rSCAN predicts that NbNiCuIn in F-43m, No. 216 (on the lattice of HfNiCuIn) has an average DOS within approximately ±0.2 eV of the Fermi level of 0.548 states/eV per atom, a ⟨vF⟩ of 3.730 10⁵ m/s and a largest local spin magnetic moment μ_spin of 0.000 Bohr magnetons.
DFT-PBEsol gives PrTeF in P4/nmm, No. 129 an E_form of -2.5 eV/atom.
DFT-PBEsol predicts that Mg7Ga in P-6m2, No. 187 has an intrinsic resistivity at 300 K of 11 μΩ-cm.
DFT-r2SCAN gives Ba3Sr3S2Se4 in C2, No. 5 an εs of 12.
DFT-PBEsol predicts that Al2In2PAs3 in C2/m, No. 12 has an E_form of -0.1 eV/atom.
PET-OMAD-S (machine-learned potential) gives wurtzite MgO a cell volume per atom of 12 Å3/atom. In experiments on MgO (Fm-3m), the volume is 9.34 Å³/atom (diffraction).
PBEsol+SOC predicts that CsAcF4 in P4/mmm, No. 123 (+1% uniaxial strain along [001]) has a cell volume per atom of 21 Å3/atom.
DFT-PBEsol predicts that Mg2AgAlTe4 in I-42m has an εs of 9.